{"compound": "LaHfAu2Ga2", "space_group": "P-6m2", "method": "rSCAN", "average DOS within approximately ±0.2 eV of the Fermi level [states/eV per atom]": 0.681}
{"compound": "Br8 Cd2 Ge1 Sn1", "space_group": "P-1", "method": "r²SCAN+rVV10", "theoretical density [g/cm3]": 4.836, "mean nearest-neighbor separation [Å]": 2.807, "lattice parameter along the a axis [Å]": 7.494, "b-axis length [Å]": 7.520, "unit-cell edge length c [Å]": 8.118, "average bond length from Ge to its 6 closest atoms [Å]": 2.829}
{"compound": "rhombohedral elemental bismuth", "system": "ε_biax = -0.8% in the (11-20) plane", "method": "hybrid DFT (HSE06)", "remark": "without LO-TO splitting", "highest Γ-point phonon frequency [cm^-1]": 117, "measured": "unstrained Bi (rhombohedral (A7), R-3m): highest zone-centre phonon = 98 cm⁻¹ (Raman)"}
{"compound": "C54 titanium digermanide", "space_group": "Fddd", "system": "ε_biax = +1% in the (001) plane", "method": "hybrid DFT (HSE06)", "lowest zone-centre optic mode frequency (negative when imaginary) [cm^-1]": 91.20}
{"compound": "Cd5 Se4 Te1", "space_group": "R3m", "method": "DFT (r2SCAN)", "remark": "without LO-TO splitting", "highest Γ-point phonon frequency [cm^-1]": 196}
{"compound": "Cl5 Cs4 Tl1", "space_group": "I4", "system": "uniaxial strain ε = -2.4% along [100]", "method": "DFT (LDA)", "energy relative to the unstrained structure [meV per atom]": 1.787, "uniaxial stress (+ tensile, − compressive) [GPa]": -0.623}
{"compound": "Mo4 Ta1", "space_group": "R-3m", "method": "EAM (force field)", "volume [A^3/atom]": 16.0}
{"compound": "Mn", "space_group": "R-3m", "system": "at 5 GPa", "method": "CHGNet 0.3.0 (machine-learned potential)", "volume [A^3/atom]": 10.4, "measured": "Mn (I-43m) at ambient pressure: volume = 12.21 Å³/atom (298 K, diffraction)"}